DFT results

- monoclinic MoAs₂ (No. 12), ε_biax = -1.6% in the (001) plane: PET-MAD-S 1.6 (machine-learned potential) volume 17 Å³ per atom [lab value: unstrained MoAs2 (C2): volume 16.77 Å³/atom (diffraction)]